Computed values

MnP4 [C2/c] | r2SCAN+rVV10 (remark: the magnetic order is undecided) | largest atomic moment: 1.20 μB | magnetisation: 0.00 T | size of the spin polarisation at Fermi level: 0.0 % | lead of parallel spins over the best other order: -3 meV per magnetic atom
CoPt [#141] | GGA-PBE | largest atomic moment: 1.90 μB | magnetisation: 0.96 T | size of the spin polarisation at Fermi level: 68 % | lead of parallel spins over the best other order: 115 meV per magnetic atom; vs experiment: CoPt (L1_0, P4/mmm): saturation magnetisation 1.01 T (298 K); CoPt (P4/mmm): ordered moment 1.7 μB (powder, for Co, neutron diffraction)